Calculated properties

Hf2Ni3CuAl2 (space group P3m1), Fe substituting for Ni (next to 3 Al, 1 Cu, 4 Hf and 3 Ni), 8.33% Fe by DFT-r2SCAN → unit cell dimension a 4.081 Å, lattice parameter c 7.993 Å, mean dopant–neighbour distance over the 11 closest atoms 2.610 Å, relative change in volume per atom 0.064 %
T′-lanthanum cuprate, Re-on-Cu substitution, 1 in 5 by DFT-r2SCAN → unit cell dimension a 4.052 Å, lattice parameter c 12.59 Å, mean dopant–neighbour distance over the 4 closest atoms 1.875 Å, relative change in volume per atom 2.817 %
O8SiTiZr2 (space group Cmm2, No. 35) by DFT-HSE06 → unit cell dimension a 6.490 Å, unit-cell parameter b 6.544 Å, lattice parameter c 6.097 Å
AlGeLaO5 (space group C2/c, No. 15) by DFT-HSE06 → unit cell dimension a 6.683 Å, unit-cell parameter b 8.892 Å, lattice parameter c 6.902 Å, crystallographic density Dx 5.529 g/cm3, mean NN distance 1.839 Å, β (conventional cell) 111.1 degrees
ThNI (space group P4/nmm) by r²SCAN+D3(BJ) → unit cell dimension a 4.108 Å, lattice parameter c 9.315 Å, crystallographic density Dx 7.881 g/cm3, mean NN distance 2.737 Å, average interlayer spacing 9.315 Å; vs measured: a = 4.107, c = 9.242 Å
Rb3S2Se2Ta (space group Fmm2, No. 42) by DFT-r2SCAN → unit cell dimension a 10.41 Å, unit-cell parameter b 12.67 Å, lattice parameter c 8.457 Å, crystallographic density Dx 3.928 g/cm3, mean NN distance 2.703 Å, mean interatomic distance between rubidium and its 6 nearest neighbouring atoms 3.486 Å
Ge (germanium) (space group P-3m1, No. 164), substitutional Rh impurity, 1 in 36 by DFT-r2SCAN → unit cell dimension a 3.998 Å, lattice parameter c 6.567 Å, mean dopant–neighbour distance over the 4 closest atoms 2.371 Å
CoFe3P4 (space group Pm, No. 6) by DFT-PBEsol → unit cell dimension a 5.022 Å, unit-cell parameter b 3.109 Å, lattice parameter c 5.617 Å
perovskite lanthanum vanadite (space group Pnma, No. 62), Br-on-O substitution (5-fold site), 1 in 24 by DFT-PBEsol (remark: not the ground state) → unit cell dimension a 5.609 Å, unit-cell parameter b 7.823 Å, lattice parameter c 5.580 Å, mean dopant–neighbour distance over the 2 closest atoms 2.345 Å, relative change in volume per atom 4.402 %
AgCd2Li2 (space group P4/m, No. 83) by DFT-PBEsol → unit cell dimension a 6.636 Å, lattice parameter c 3.922 Å, crystallographic density Dx 6.666 g/cm3, mean NN distance 2.835 Å, mean interatomic distance between silver and its 12 nearest neighbouring atoms 2.898 Å
IrO2 (iridium oxide) (space group P42/mnm, No. 136), C-on-O substitution, 12.5% C by DFT-r2SCAN → unit cell dimension a 4.532 Å, lattice parameter c 3.154 Å, mean dopant–neighbour distance over the 3 closest atoms 1.926 Å, relative change in volume per atom 1.735 %
B2CoO6Sr2 (space group C2/m, No. 12), La-on-Sr substitution, 1 in 6 by DFT-r2SCAN (remark: not the ground state) → unit cell dimension a 9.204 Å, unit-cell parameter b 5.098 Å, lattice parameter c 6.071 Å, mean dopant–neighbour distance over the 9 closest atoms 2.587 Å, relative change in volume per atom 0.898 %